Simulation summary

At the GGA-PBEsol level, cubic RhVTe in F-43m shows a net moment of 0.67 μB per atom.
At the HSE level, Sr2RhPt3Si4 in P-4m2 (remark: without LO-TO splitting) shows a top optical phonon of 337 cm⁻¹.
According to r²SCAN, marcasite iron ditelluride in Pnnm has a volume of 21.1 Å³ per atom. As measured, it has a volume of 21.44 Å³/atom (diffraction).
According to r²SCAN, hexagonal PdBaSe3 in P63/mmc has a computed band gap of 0.00 eV.
At the GGA-PBEsol level, tetragonal Cu5Nb3 in P4/mmm shows an energy of formation of 0.07 eV per atom.
At the r²SCAN level, tetragonal AlB4N5 in I-4 shows a volume of 6.7 Å³ per atom.
At the r²SCAN level, trigonal Al2In4N3As3 in P3m1 (at p = 3 GPa) shows a lattice constant a of 3.743 Å, a lattice constant c of 18.83 Å, a density of 5.671 g/cm³, a mean distance to the nearest neighbour of 2.199 Å, a shortest distance from N to its first shell of neighbours of 1.835 Å and a longest distance from N to its first shell of neighbours of 2.239 Å.
According to HSE, rhombohedral Mg2Cd5Se2Te5 in R3m (remark: doubtful: it includes the strain energy of another functional's geometry) has an energy of formation of -0.76 eV per atom.